Calculated properties

| Formula | Symmetry | System | Method | Remark | Result | measured |
|---|---|---|---|---|---|---|
| Cs3AuGe4 | Pmmn | -1% uniaxial strain parallel to [010] | DFT (r2SCAN) | - | strain energy Es 0.350 meV atom⁻¹; σ_uniaxial (tensile > 0) -0.222 GPa | - |
| SnSi4O9 | C2 | under 1.5 GPa | r2SCAN+rVV10 | doubtful | CBM effective mass 1.40 mₑ | - |
| InSb | P-6m2 | - | hybrid DFT (HSE06) | - | formation energy 0.14 eV atom⁻¹ | InSb (zincblende, F-43m): formation enthalpy -30.5 kJ/mol (300 K) |
| CsBaTeF | P4/nmm | - | hybrid DFT (HSE06) | - | formation energy -2.25 eV atom⁻¹ | - |
| tetragonal MoB | - | - | vdW-DF2 | - | average DOS within approximately ±0.2 eV of the Fermi level 0.371 states/eV per atom | - |
| Zr3Cr2Cu | Cmmm | - | PET-OMat-S (machine-learned potential) | - | wavenumber of the lowest-lying optical phonon at the Brillouin zone centre (negative if imaginary) 48.46 1/cm | - |
| hexagonal LiO | - | -1.5% uniaxial strain parallel to [1-100] | DD-r2SCANH | - | calculated minimum direct band gap 6.597 eV; median energy of optical excitations 15.26 eV | unstrained LiO (P63/mmc): optical gap 3.0 eV (powder, 295 K, UV/Vis diffuse reflectance) |
| C16H30Si2 | P-1 | under 0.5 GPa | HSE06+D3(BJ) | - | wavenumber of the lowest-lying optical phonon at the Brillouin zone centre (negative if imaginary) 51.24 1/cm | - |
| AlB2-type CrB2 | P6/mmm | - | DFT (PBEsol) | - | net magnetic moment μ 0.00 μ_B/atom | - |
| C6Br6 | P21/c | - | DFT (LDA) | - | calculated minimum direct band gap 2.354 eV | - |
| HfGa2-type TiAl2 | - | biaxially strained by +3% in the (001) plane, cell otherwise fixed | DFT (r2SCAN) | - | average DOS within approximately ±0.4 eV of the Fermi level 0.439 states/eV per atom; strain energy Es 23.07 meV atom⁻¹; mean biaxial stress (tension positive) 7.488 GPa | - |
| ordered SrSi0.5Ge0.5H6 | R-3m | +2.4% (0001) biaxial strain | DD-RSH-CAM | - | calculated band gap 2.48 eV | - |
| Ti2RuGe2 | P4/mbm | - | DFT (r2SCAN) | - | calculated density 7.379 g/cm^3; average nearest-neighbor distance 2.503 Å; lattice parameter a 6.325 Å; c 3.848 Å; mean distance d_avg of the 15 nearest atoms from the Ti site 2.974 Å | - |
| C6Al2Cl10N2S4 | P-1 | - | rVV10 | doubtful | CBM effective mass 1.82 mₑ | - |
| YS2 | C2/m | - | DFT (r2SCAN) | - | atomic volume 23.0 Å3/atom | - |
| CuBiO2 | P63/mmc | - | hybrid DFT (HSE06) | - | atomic volume 17.2 Å3/atom | - |